Calculated properties

[GGA-PBEsol] ordered In0.5Al0.5N (Cm), -1.5% [010] uniaxial strain: distance from Al to its farthest first-shell neighbor = 1.960 Å, strain averaged over the two transverse directions = 0.412 %
[r2SCAN meta-GGA] TiVC2 (P4/mmm) (remark: doubtful: it includes the strain energy of another functional's geometry): ΔHf = -0.78 eV per atom
[PBEsol+D3(BJ)] B1 calcium monosulfide: volume = 21.7 Å3/atom [measured: volume = 23.03 Å³/atom (diffraction)]
[r2SCAN meta-GGA] ordered In0.25Ga0.75As0.75Sb0.25 (Cm), ε = +4.5% along [001], all other strain components zero: average nearest-neighbor distance = 2.536 Å, shortest As nearest-neighbour distance = 2.473 Å, distance from As to its farthest first-shell neighbor = 2.649 Å
[SevenNet-l3i5 (machine-learned potential)] Ti2N2O (Cmc21), biaxially strained by -1.5% in the (010) plane: volume = 16.7 Å3/atom
[GGA-PBEsol] Cu6ZnGe (P-6m2), biaxially strained by +1.6% in the (0001) plane: electronic DOS in a window of about ±0.2 eV centered on the Fermi energy = 0.320 states/eV per atom, strain energy per atom = 4.990 meV per atom, mean in-plane stress σ∥ (positive = tensile) = 4.084 GPa
[GGA-PBEsol] Cu2ZnPbS4 (I-42m): electronic DOS in a window of about ±0.2 eV centered on the Fermi energy = 0.263 states/eV per atom, ΔE relative to I-4 = 0.92 meV per atom
[optB86b-vdW] WMoN2 (Pmm2), -1% biaxial strain in the (100) plane: calculated band gap Eg = 0.00 eV
[r2SCAN meta-GGA] Cd5HgSe6 (P-3m1): calculated band gap Eg = 0.00 eV
[DFT-LDA] Re3MoS4Se4 (Pm): electronic DOS in a window of about ±0.4 eV centered on the Fermi energy = 0.385 states/eV per atom
[MACE-MPA-0 (machine-learned potential)] Ta2NbC3 (Ima2): bulk modulus B0 = 259 GPa
[PBE+D3(BJ)] ZrSSe (P3m1): bulk modulus B0 = 37 GPa
[RPBE] Cr3Te4, two-dimensional crystal: electronic DOS in a window of about ±0.2 eV centered on the Fermi energy = 0.495 states/eV per atom, spin polarization ratio near the Fermi energy = 94.48 %, maximum local spin moment = 3.647 μB
[PBE+D2] wurtzite aluminium arsenide (P63mc), biaxially strained by -1.5% in the (0001) plane: volume = 22.0 Å3/atom [measured: unstrained AlAs (F-43m): volume = 22.67 Å³/atom (diffraction)]
[RPBE] ordered ScGa0.5Al0.5O3 (P-6m2): conduction-band effective mass = 0.57 m0
[PET-MAD-S 1.6 (machine-learned potential)] BiSbTe3, two-dimensional crystal: ΔHf = -0.20 eV per atom